When orthorhombic Au<sub>8</sub>CaPd<sub>2</sub>Sr [Imm2] is calculated with r²SCAN, the enthalpy of formation is -0.5 eV/atom.

We ran PET-MAD-S 1.6+D3(BJ) (machine-learned potential) on Cu2SiO3 [Cmc21] and found that its V/N is 12 Å^3/atom.

We ran r2SCAN+SOC on tetragonal Ge<sub>3</sub>PtSr [I4mm] (at 5 GPa) and found that its electronic DOS in a window of about ±0.2 eV centered on the Fermi energy is 0.290 states/eV per atom.

We ran PET-MAD-S 1.6 (machine-learned potential) on cubic Cd<sub>2</sub>Ge [Fm-3m] and found that its bulk modulus B is 53 GPa.

We ran HSE06 on tetragonal BaBiCdF [P4/nmm] (in the unit cell of BaMgBiF) and found that its theoretical bandgap is 0.8 eV.

We ran GGA-PBEsol on RbTlPb2Cl6 [R3] (on the lattice of KTlPb2Cl6) (remark: without LO-TO splitting) and found that its top zone-centre optical mode is 243 cm^-1.

We ran GGA-PBEsol on orthorhombic Br<sub>2</sub>ClRb<sub>3</sub> [Cmcm] and found that its S-wave velocity of the polycrystalline material is 1.440 km/s and its Debye temperature derived from elastic moduli is 141.9 K.

When rhombohedral GaIn<sub>3</sub>S<sub>3</sub>Se<sub>3</sub> [R3] (ε<sub>biax</sub> = -2% in the (0001) plane) is calculated with HSE06, the theoretical bandgap is 0.4 eV.

We ran GGA-PBEsol on rhombohedral Cr<sub>3</sub>MnTa<sub>2</sub> [R-3m] (in the unit cell of Ta<sub>2</sub>V<sub>3</sub>Mn) (remark: without LO-TO splitting) and found that its top zone-centre optical mode is 351 cm^-1.

We ran evGW@r2SCAN on monoclinic AlB<sub>2</sub>N<sub>4</sub>Sc [Pm] and found that its theoretical bandgap is 4.2 eV.

We ran r²SCAN on tetragonal NbSi<sub>8</sub>W<sub>3</sub> [P4/mmm] and found that its mass per unit volume is 8.788 g/cc, its average nearest-neighbor distance is 2.611 angstrom, its a is 3.221 angstrom, its c-axis lattice parameter is 15.83 angstrom and its average of the 10 shortest interatomic distances from the Nb site is 2.666 angstrom.

We ran LDA on tetragonal ClLiNa<sub>2</sub>O [P4/mmm] and found that its electron effective mass is 0.38 m_0.

When triclinic In<sub>2</sub>SSe<sub>5</sub> [P1] is calculated with HSE06+D3(BJ) (remark: without LO-TO splitting), the top zone-centre optical mode is 313 cm^-1.

When monoclinic HfO<sub>2</sub> [P2<sub>1</sub>/c] (+2% (010) biaxial strain, out-of-plane dimension fixed) is calculated with HSE06+BSE, the index of refraction n at a wavelength of 589 nm accounting for electron-hole attraction is 2.220. Measurements on HfO2 (monoclinic, P21/c) find a refractive index of 2.01 (film, at 550 nm, spectroscopic ellipsometry).

When cubic CoGaMnTa [F-43m] is calculated with SG4, the electronic DOS in a window of about ±0.4 eV centered on the Fermi energy is 0.497 states/eV per atom.

We ran r2SCAN+D4 on monoclinic Ga<sub>2</sub>S<sub>3</sub> [Cm] and found that its V/N is 23 Å^3/atom. As measured, Ga2S3 (Cc) has a volume of 21.34 Å³/atom (294 K, diffraction).

We ran vdW-DF2 on tetragonal Ag<sub>2</sub>BMg<sub>2</sub>Pt<sub>4</sub> [I4/mmm] and found that its theoretical bandgap is 0.0 eV.

We ran GGA-PBEsol on monoclinic AgSScSe [Cm] (ε<sub>biax</sub> = -1% in the (010) plane) and found that its theoretical E<sub>g</sub> (direct) is 1.141 eV.

When monoclinic CdMg<sub>2</sub>Se<sub>4</sub>Zn [Cm] is calculated with r²SCAN, the frequency of the lowest Γ-point optical mode (negative values denote imaginary frequencies) is 44.88 cm^-1, the mean electronic dielectric constant ε<sub>∞</sub> is 5.186 and the directionally averaged long-wavelength refractive index is 2.277.

We ran HSE06 on tetragonal MgPb<sub>2</sub>SnTe<sub>4</sub> [P4mm] and found that its theoretical E<sub>g</sub> (direct) is 0.621 eV and its directionally averaged hole effective mass (harmonic mean) is 0.078 m_0.

We ran r²SCAN on trigonal AsGaInSb [P3m1] and found that its frequency of the lowest Γ-point optical mode (negative values denote imaginary frequencies) is 27.44 cm^-1.

We ran BLYP on hexagonal Al<sub>3</sub>Ir<sub>2</sub>NiTi<sub>3</sub> [P-62m] and found that its electronic DOS in a window of about ±0.2 eV centered on the Fermi energy is 0.378 states/eV per atom.

When tetragonal Al<sub>2</sub>InN<sub>4</sub>Y [I-4] is calculated with TASK, the electron effective mass is 0.29 m_0.

When tetragonal F<sub>5</sub>MoNa<sub>2</sub> [P4/mmm] is calculated with LDA (remark: not the ground state; doubtful: the gap is so narrow that the bands may be inverted), the directionally averaged hole effective mass (harmonic mean) is 4.956 m_0.